Simulation summary

Compound	Space group	System	observed	Functional	Result
tetragonal ordered SrS0.2Se0.8	I4/mmm, tetragonal	-	-	r2SCAN	lattice parameter a 4.406 Å; cell length c 31.13 Å
tetragonal TiNb2Sn	P42/mmc, tetragonal	-	-	r2SCAN	lattice parameter a 5.244 Å; cell length c 5.357 Å
FeAl6	Cmcm	-	a = 7.437 Å (diffraction, on the paper's own axes)	r2SCAN	lattice parameter a 7.375 Å; b-axis length 6.411 Å; cell length c 8.686 Å
MgSiO3 post-perovskite	Cmcm, orthorhombic	Ge(Si) defect, on 1 of 6 sublattice sites	-	PBEsol	lattice parameter a 2.715 Å; b-axis length 9.159 Å; cell length c 6.717 Å; average distance from the impurity site to the 6 nearest atoms 1.893 Å; relative change in volume per atom 2.108 %
hexagonal Mo2Ga2C	P63/mmc, hexagonal	Al(Mo) defect, on 1 of 16 sublattice sites	-	r2SCAN	lattice parameter a 3.037 Å; cell length c 18.01 Å; average distance from the impurity site to the 3 nearest atoms 2.124 Å; relative change in volume per atom -0.220 %
orthorhombic CaBi2O4	Fdd2, orthorhombic	-	-	PBEsol	lattice parameter a 11.34 Å; b-axis length 11.91 Å; cell length c 6.708 Å; volumetric mass density 7.659 g/cm³; ⟨d_NN⟩ 2.222 Å; min. internuclear distance 2.194 Å
tetragonal SrRuNiSi2	I-4m2, tetragonal	Cu(Ni) defect, on 1 of 5 sublattice sites	-	r2SCAN	lattice parameter a 4.014 Å; cell length c 10.88 Å; average distance from the impurity site to the 4 nearest atoms 2.413 Å; relative change in volume per atom 0.263 %
A15 V3Pd	Pm-3n	Ti substituting for V, 1 in 24	-	r2SCAN	lattice parameter a 4.791 Å; average distance from the impurity site to the 14 nearest atoms 2.809 Å; relative change in volume per atom 0.634 %
cubic MnNi3Se4	P-43m, cubic	-	-	r2SCAN	lattice parameter a 5.322 Å
tetragonal TaPtZn2	P4mm, tetragonal	Mn(Ta) defect, on 1 of 8 sublattice sites	-	r2SCAN	lattice parameter a 2.852 Å; cell length c 7.321 Å; average distance from the impurity site to the 12 nearest atoms 2.789 Å; relative change in volume per atom -0.429 %
phenacite-type Ge3N4	-	Zn(Ge) defect, on 1 of 18 sublattice sites	-	r2SCAN	lattice parameter a 8.069 Å; cell length c 3.085 Å; average distance from the impurity site to the 4 nearest atoms 1.937 Å; relative change in volume per atom 1.165 %
tetragonal Zr2InGa2	P4/mbm, tetragonal	Si(Ga) defect, doped with 12.5% silicon	-	r2SCAN	lattice parameter a 6.954 Å; cell length c 3.979 Å; mean shortest interatomic distance from the doping site 2.402 Å; relative change in volume per atom -0.570 %
trigonal MgRh2Zn3Si2	P3m1, trigonal	As(Si) defect (site 1 of 2), on 1 of 8 sublattice sites	-	r2SCAN	lattice parameter a 4.084 Å; cell length c 8.316 Å; average distance from the impurity site to the 3 nearest atoms 2.394 Å; relative change in volume per atom 0.656 %
orthorhombic La2NiO4	Cmce, orthorhombic	-	a = 5.432, b = 12.488, c = 5.528 Å (diffraction, on the paper's own axes)	r2SCAN	lattice parameter a 5.469 Å; b-axis length 12.43 Å; cell length c 5.618 Å
Zr3Zn3N	Fd-3m	Cd substituting for Zr, 1 in 12	-	r2SCAN	lattice parameter a 12.09 Å; average distance from the impurity site to the 2 nearest atoms 2.499 Å; relative change in volume per atom 0.294 %
orthorhombic La3Pd	Cmcm, orthorhombic	-	-	r2SCAN	lattice parameter a 3.960 Å; b-axis length 12.42 Å; cell length c 10.24 Å